First-principles data

According to LDA, a neutral O vacancy (site 4 of 6) in Sc3ZrO6 in P21/m (40-atom cell) has a mean density of states in a window of roughly ±0.4 eV centred on E_F of 0.129 states/eV per atom.
According to MACE-MPA-0 (machine-learned potential), a neutral O interstitial in La2Y2Sn2O in I4/mmm (35-atom cell, from the pure elements) has an E_form of -4.91 eV.
At the r²SCAN level, ordered Ga0.25Al0.75N in #9 shows an a-axis length of 10.78 angstrom, a lattice parameter b of 6.223 angstrom and a lattice constant c of 5.392 angstrom.
According to PBEsol, the (010) facet of La6CO5 in #12 (16.4 Å film) has an electron work function of 2.42 eV.
At the r²SCAN level, GaFe2Mn in #71 (remark: doubtful: it includes the strain energy of another functional's geometry) shows a formation enthalpy of 0.01 eV/atom.
According to PBEsol, the point defect V_In^0 in InRh4Hf3 in #166 (32-atom cell) has a mean density of states in a window of roughly ±0.4 eV centred on E_F of 0.699 states/eV per atom.
According to r²SCAN, the (100) facet of SnCo2Zr2 in #65 (3.9 Å film) has an electron work function of 3.80 eV.
At the HSE12s level, AgHf6Sb2 in #189 shows a mean density of states in a window of roughly ±0.2 eV centred on E_F of 0.514 states/eV per atom.
According to HSE12s+SOC, the (11-20) facet of Bi2AsS in #166 (8.0 Å film) has a mean density of states in a window of roughly ±0.2 eV centred on E_F of 0.378 states/eV per atom.
According to r2SCAN+D3(BJ), Ta2HfTe6 in #12 has a mean layer spacing of 6.815 angstrom.
According to N12, the point defect Pd_Cu^0 in CuPd6Nb in #123 (32-atom cell, from the pure elements) (remark: doubtful: it includes the strain energy of another functional's geometry) has an E_form of 0.22 eV.
According to MACE-MPA-0 (machine-learned potential), Sc4TiO4Se4 in C2/m has a lowest ω_opt(Γ) (< 0 if imaginary) of 46.84 cm⁻¹.
According to optB88-vdW, the point defect Bi_Ge in pyrite-type GeN2 (1 in 8) (remark: doubtful: it includes the strain energy of another functional's geometry) has a ΔE_sub of 4.28 eV.
At the PBEsol level, the (110) facet of AlCa2Sr in #123 (10.7 Å film) shows an electron work function of 2.79 eV.
According to r²SCAN, the point defect Sc_Ba in NbLaBa2O6 in #12 (1 in 6) has an a-axis length of 10.29 angstrom, a lattice parameter b of 6.077 angstrom, a lattice constant c of 6.032 angstrom, an average distance from the dopant site to its 5 nearest neighbors of 2.131 angstrom and a ΔV_atom/V_atom of -2.499 %.
According to HSE06, the (010) facet of Cd3S2Se in #9 (3.6 Å film) has a calculated electronic band gap of 2.87 eV.
At the PBEsol level, the point defect Pd_Li (3-fold site) in anticotunnite lithium oxide (12.5% Pd) shows a total spin moment m_s of the cell of 1 μ_B and a max. atomic spin moment m_s of 0.651 μ_B.
At the r2SCAN+rVV10 level, Sn3Pd8 in #12 shows a volume per atom of 16.0 Å3/atom.
At the LDA level, Ga2GeO5 in #58 (remark: doubtful: it includes the strain energy of another functional's geometry) shows a formation enthalpy of -2.02 eV/atom.
At the HSE06 level, the (11-20) facet of Ga2Ni3Mn in #164 (8.1 Å film) shows an electron work function of 4.62 eV.
At the HSE06 level, the point defect Sc_i^0 in ScCsS2 in #166 (28-atom cell, from the pure elements) (remark: doubtful: it includes the strain energy of another functional's geometry) shows an E_form of 2.45 eV.
According to r²SCAN, a neutral Mn-on-Mo antisite in MoMn2Al in Fm-3m (32-atom cell) (remark: doubtful: the run may have ended in a false, metastable or unconverged electronic or spin state) has an electron spin polarization in an energy window around E_F of 7.46 % and a total spin moment m_s of the cell of 44.65 μ_B.
At the r²SCAN level, the (001) surface of V3W in Cmcm (6.4 Å film) shows an electron work function of 4.95 eV.
At the HISS level, Tl13Na3K8 in #166 shows a mean density of states in a window of roughly ±0.4 eV centred on E_F of 0.366 states/eV per atom.
According to r2SCAN+rVV10, Pb5S2I6 in #12 has a mean layer spacing of 6.786 angstrom.
According to LDA, the (100) facet of BiScSe3 in #11 (13.0 Å film) has an E_vac − E_CBM of 5.42 eV.
According to HSE06, the point defect Te_Si in beta-lutetium pyrosilicate (1 in 6) has a calculated largest gap near E_F of 4.932 eV and a calculated energy gap between occupied and unoccupied states of 4.932 eV. Experiment gives undoped Lu2Si2O7 (C2/m) an optical gap of 7.15 eV (10 K, exciton peak in synchrotron VUV luminescence excitation).
At the PBEsol level, Hf4Pt4AlInSb2 in I-4 shows a G_VRH of 67.81 GPa, a VRH-averaged elastic modulus E of 177.1 GPa, a maximum phonon frequency at Γ (simulation cell) of 294.0 cm⁻¹, a mixing energy relative to Hf2Pt2InSb and Hf2Pt2AlSb in the I-42d structure of -1.126 meV per atom, a VRH Poisson's ratio of 0.306 and a v_L (polycrystal) of 4.373 km s⁻¹.
According to HSE06, the (110) facet of RuMo8 in #139 (6.6 Å film) (remark: doubtful: it includes the strain energy of another functional's geometry) has a specific surface energy of 3.42 J m-2.
At the PBEsol level, the point defect Ni_Ti in Ti2HfBa3O9 in #164 (1 in 4) (remark: doubtful) shows a calculated largest gap near E_F of 1.166 eV.
At the r²SCAN level, the (10-10) facet of PdCo5 in #164 (4.4 Å film) shows a mean density of states in a window of roughly ±0.2 eV centred on E_F of 0.824 states/eV per atom, an electron spin polarization in an energy window around E_F of -63.59 % and a max. atomic spin moment m_s of 2.136 μ_B.
According to MS-B86bl, the point defect Mn_Mg (next to 4 Mg and 12 Zn) in Zn8IrMg3 in #156 (1 in 9) (remark: doubtful: it includes the strain energy of another functional's geometry) has a ΔE_sub of 0.11 eV.